How well do first-principles methods describe nchwaningite (Mn2SiO3(OH)2·H2O)?

Volume
- measured: 9.39 Å³/atom (diffraction)
- calculated, r²SCAN+U+rVV10: 9.31 Å³/atom

Density
- measured: 3.2 g/cm³ (nchwaningite)
- measured: 3.202 g/cm³ (nchwaningite, calculated from X-ray cell)
- calculated, r²SCAN+U+rVV10: 3.27 g/cm³